Calculated properties

K₂Li₂SeTe in P4mm, no. 99, +2.4% [110] uniaxial strain; DFT-LDA; calculated direct band gap: 2.440 eV
Cu₂AlBSe₄ in I4̄, no. 82, -1.5% [001] uniaxial strain; HSE; calculated direct band gap: 2.600 eV; E_strained − E_unstrained: 0.895 meV/atom; σ_uniaxial (tensile > 0): -0.975 GPa
GaAsO₄ in I4₁/amd, no. 141; r²SCAN (remark: doubtful: two programs disagree under PBEsol); calculated direct band gap: 2.505 eV
LiGaS₂ in I4̄2d, no. 122; r²SCAN0; calculated direct band gap: 5.234 eV [measured: LiGaS2 (Pna21): optical gap = 4.02 eV (at 80 K, from a Tauc plot of absorption, on a single crystal)]
ZnGa₂PbN₄ in Pmm2, no. 25; HSE; calculated direct band gap: 0.399 eV
InAlPSb in Pmm2, no. 25; PBEsol+D3; calculated direct band gap: 0.359 eV
vacancy-ordered double perovskite Rb₂SnCl₆; GW (G0W0 from HSE06); calculated direct band gap: 5.663 eV [measured: optical gap = 4.42 eV (powder, diffuse reflectance)]
B3 ZnO, +2.25% [001]/[110] shear strain; HSE12; calculated direct band gap: 2.851 eV [measured: unstrained ZnO (zinc blende, F-43m): band gap = 3.27 eV]
Ag₂PbO₂ in C2/c, no. 15; r²SCAN+rVV10; calculated direct band gap: 1.753 eV
IrAsTe in P2₁3, no. 198; HSE; calculated direct band gap: 2.031 eV
double perovskite Sr₂AlNbO₆, under biaxial strain of +3% in the (111) plane; LC-ωPBE; calculated direct band gap: 9.808 eV
chalcopyrite CdGeAs₂; HSE; calculated direct band gap: 0.463 eV [measured: band gap = 0.53 eV (0 K)]